With PBE+U, we obtain for Y2CoGe2O8 in No. 1 a ΔEf of -2.78 eV atom⁻¹.
Calculations on InAl2GaO6 in No. 8 with PBE yield a cell volume per atom of 11.3 A^3/atom.
Calculations on CaMg3O8 in No. 148 with r²SCAN yield a calculated electronic band gap of 3.94 eV.
Calculations on TaNbV2N4 in No. 25 (+1% biaxial strain in the (001) plane) with PBEsol yield a calculated electronic band gap of 0.00 eV.
Calculations on InAlPSb in No. 160 with PBEsol+D3(BJ) yield a near-Fermi-level density of states (DOS, window half-width ≈ 0.2 eV) of 0.418 states/eV per atom.
With PET-MAD-S 1.6 (machine-learned potential), we obtain for Mg4STe3 in P-4m2 (remark: without LO-TO splitting) an ω_max(Γ) of 329 cm⁻¹.
Calculations on AuBiNF in No. 156 with PBE+D3(BJ) yield a cell volume per atom of 18.7 A^3/atom.
With PBEsol, we obtain for Li2MnFeO4 in No. 3 (-0.75% uniaxial strain along [010]) a unit-cell parameter a of 2.863 Å, a unit cell dimension b of 5.858 Å, a density of 4.536 g cm⁻³, an average nearest-neighbor distance of 1.971 Å, a minimum first-shell coordination distance d_min of Fe of 1.903 Å and a mean lateral strain ε_lat of 0.222 %.
Calculations on ZnGaAlSe4 in No. 82 (at 2 GPa) with LDA yield a calculated electronic band gap of 1.92 eV.
Calculations on ZnMnO3 in No. 148 with PBEsol yield a density of 5.782 g cm⁻³, an average nearest-neighbor distance of 1.902 Å, a unit-cell parameter a of 4.939 Å, a lattice parameter c of 13.73 Å and a ⟨dNN⟩ (Zn site, 6-fold coordination) of 2.119 Å. In experiments on it, a = 4.961, c = 13.788 Å (295 K).
With PBE, we obtain for In4GeO8 in No. 12 a unit-cell parameter a of 13.39 Å, a unit cell dimension b of 3.302 Å, a lattice parameter c of 10.30 Å, a density of 5.991 g cm⁻³, an average nearest-neighbor distance of 2.030 Å and a β angle of the conventional unit cell of 126.6 °.
Calculations on GaBNP in P-6m2 (+1% biaxial strain in the (0001) plane, other dimensions held) with r2SCAN+rVV10 yield a harmonic mean of the directional hole effective masses of 0.279 m_0.
With PBEsol, we obtain for Ge2COS in No. 9 (remark: doubtful: it includes the strain energy of another functional's geometry) a ΔEf of -0.16 eV atom⁻¹.
Calculations on GaAl2Sb3 in No. 156 with PBE yield a lowest zone-center optical phonon frequency (negative if imaginary) of 42.87 cm⁻¹.
Calculations on CuPt-ordered Ga2PAs (+2.25% biaxial strain in the (0001) plane, other dimensions held) with HSE06@PBE yield a calculated direct band gap of 1.081 eV. Experiment gives GaP0.5As0.5 (alloy, F-43m) a smallest direct gap of 2.04 eV (polycrystal, 1e+17 carriers per cm³, 300 K, electroreflectance).
With PBEsol, we obtain for α-cesium fluorosulfinate in No. 62 (-2% biaxial strain in the (001) plane) a cell volume per atom of 21.4 A^3/atom.